First-principles data

Crystal  Space group  Case  experiment  Method  Remark  Result
WMoSi2  P4mm  -  -  RPA@r2SCAN  -  formation energy from the elements -0.28 eV/atom
β-BaZrP<sub>2</sub>O<sub>8</sub>  -  -  -  DFT (r2SCAN)  -  lowest ω<sub>opt</sub>(Γ) (< 0 if imaginary) -60.48 cm-1
Cu2PS4  I-42m  -  -  DFT-PBEsol  -  intrinsic resistivity at 300 K 117.7 μΩ-cm
rhombohedral CdHg<sub>2</sub>Zn<sub>2</sub>Se<sub>5</sub>  R3m  -  -  DFT (r2SCAN)  -  lowest ω<sub>opt</sub>(Γ) (< 0 if imaginary) 17.69 cm-1
Ga3Al5  Cmmm  -  -  SCAN  -  cell volume per atom 16.6 Å^3/atom
cubic MgHg<sub>3</sub>O<sub>4</sub>  P-43m  -  -  MACE-MPA-0 (machine-learned potential)  -  formation energy from the elements -0.92 eV/atom
Sc2NbGaC  P4/mmm  -  -  DFT-PBEsol  -  bulk modulus K 135 GPa
ZnBiI  Cmcm  +1.6% uniaxial strain along [001], other dimensions held  -  MACE-MPA-0+D3(BJ) (machine-learned potential)  without LO-TO splitting  highest-frequency Γ mode without LO–TO splitting 167 cm-1
tetragonal Ag<sub>2</sub>NaNbSe<sub>4</sub>  I-42m  with the lattice vectors of K<sub>2</sub>NaNbSe<sub>4</sub>  -  DFT (r2SCAN)  without LO-TO splitting  highest-frequency Γ mode without LO–TO splitting 270 cm-1
MgPb3Se3Te  R3m  -  -  MACE-MPA-0 (machine-learned potential)  -  formation energy from the elements -0.58 eV/atom
AlLa2Y  P4/mmm  on the lattice of MgLa2Y  -  hybrid DFT (HSE06)  without LO-TO splitting  highest-frequency Γ mode without LO–TO splitting 147 cm-1
orthorhombic InGa<sub>2</sub>AlAs<sub>4</sub>  Pmm2  -0.8% isotropic strain within the (001) plane  -  DFT (LDA)  -  theoretical energy band gap 0.24 eV
rhombohedral ZnHgSi<sub>2</sub>O<sub>6</sub>  R3  -  -  mTASK  -  hole effective mass m<sub>h</sub>* harmonically averaged over directions 1.618 m0
monoclinic HgPtCl<sub>6</sub>  C2/m  -  -  DFT (LDA)  -  formation energy from the elements -0.69 eV/atom
Ca3Al2O6  I4/mmm  -  Ca3Al2O6 (Pa-3): Young's modulus 145 GPa  rigid-ion Morse (force field)  -  arithmetic mean of the Voigt and Reuss shear moduli 45.83 GPa; modulus of elasticity (Hill average) 124.8 GPa; C11 197.1 GPa; C12 190.0 GPa; C13 80.42 GPa; C33 264.6 GPa
orthorhombic WTiSiGe<sub>3</sub>  Amm2  -  -  DFT (r2SCAN)  -  intrinsic resistivity at 300 K 15.0 μΩ-cm
orthorhombic MgHgBeS<sub>3</sub>  Imm2  -4.5% isotropic strain within the (001) plane  -  hybrid DFT (HSE06)  -  lattice parameter along the a axis 3.625 Å; b lattice parameter 3.646 Å; cell parameter along the c axis 17.82 Å; mass density 4.655 g cm⁻³; average distance from each atom to its closest neighbor 2.287 Å; minimum distance from Hg to its nearest neighbors 2.519 Å
monoclinic Na<sub>2</sub>AuCoO<sub>4</sub>  Cm  -0.75% isotropic strain within the (100) plane  -  hybrid DFT (HSE06)  -  theoretical energy band gap 3.71 eV
RbScTe2  P63/mmc  -  -  DFT (LDA)  -  bulk modulus K 37 GPa
cubic TiCu<sub>4</sub>Al  F-43m  -  -  PET-MAD-S 1.6 (machine-learned potential)  -  bulk modulus K 146 GPa
hexagonal Zr<sub>6</sub>GaAl  P-6m2  -  -  DFT-PBEsol  without LO-TO splitting  highest-frequency Γ mode without LO–TO splitting 264 cm-1
trigonal TaWS<sub>2</sub>Se<sub>2</sub>  P3m1  +1% isotropic strain within the (0001) plane  -  HSEsol  -  density of states within about 0.2 eV of the Fermi energy 0.356 states/eV per atom
AgCd2AlTe4  I-42m  -  -  r2SCAN+D3(BJ)-ATM  -  hole effective mass m<sub>h</sub>* harmonically averaged over directions 0.328 m0
zincblende SiGe  F-43m  +3.6% isotropic strain within the (111) plane  Si0.5Ge0.5 (diamond-type random alloy, Fd-3m): highest zone-centre phonon 490 cm⁻¹ (film, 300 K, Raman scattering)  DFT (r2SCAN)  without LO-TO splitting  highest-frequency Γ mode without LO–TO splitting 406 cm-1